DFT results

Within DFT-r2SCAN, tritantalum pentanitride (space group Cmcm) (-1.5% [001] uniaxial strain) is found to have a ΔE vs. the undeformed cell of 3.289 meV atom⁻¹ and a uniaxial stress (tension positive) of -5.323 GPa.
Within SOGGA, La4CuPdSn8 (space group Cm) is found to have a calculated band gap E_g of 0.00 eV.
ReMo3S2Se4Te2 (space group P3m1) was studied in HSE06+D3(BJ), where its calculated band gap E_g equals 0.00 eV.
Measurements on unstrained OsB2 (orthorhombic, Pmmn) find a band gap of 0 eV (metallic, no gap). osmium diboride (space group Pmmn) (cell parameters taken from FeB2) was studied in rSCAN, where its calculated band gap E_g equals 0.00 eV.
ordered Mg0.25Hg0.75S (space group R3m) (biaxial ε_∥ = +0.8%, (0001) plane) was studied in DFT-r2SCAN, where its ΔE vs. the undeformed cell equals 0.925 meV atom⁻¹ and its average in-plane normal stress (+ tensile, − compressive) equals 0.760 GPa.
Sn6H16O4P2 (space group P-1) (+1.5% biaxial strain in the (100) plane, other dimensions held) was studied in rVV10 (remark: doubtful: it relaxed to a cell whose proportions differ from the given one's by over 8%), where its directionally averaged hole effective mass (harmonic mean) equals 1.470 m_e, its ΔE vs. the undeformed cell equals 0.812 meV atom⁻¹ and its average in-plane normal stress (+ tensile, − compressive) equals 0.553 GPa.
La3Fe2Ge4 (space group C2/m) (shear strain of +2.4% between the [100] and [010] directions) was studied in PBEsol+DMFT, where its largest long-lived d-shell local moment in the paramagnetic state equals 0.705 μB, its highest instantaneous on-site magnetic moment of the d electrons equals 1.911 μB and its quasiparticle mass enhancement factor m*/m_b equals 1.501.
Zr2VTe4 (space group P-1) was studied in DFT-PBEsol, where its ΔH_f equals -0.76 eV atom⁻¹.
Within r2SCAN+rVV10, Ca2VInAl2S8 (space group P-42m) (remark: doubtful) is found to have a directionally averaged hole effective mass (harmonic mean) of 1.550 m_e.
Within PET-MAD-S 1.6 (machine-learned potential), Au5Ge (space group C2/m) (remark: doubtful) is found to have a ΔH_f of 0.10 eV atom⁻¹.
Within DFT-HSE06, NbCo4Ge3 (space group I4/mmm) (remark: doubtful: it relaxed to a cell whose proportions differ from the given one's by over 8%) is found to have a net magnetization of 0.60 Bohr magnetons per atom.
BAl4P4As (space group I-4) was studied in DFT-r2SCAN, where its bulk modulus equals 98 GPa.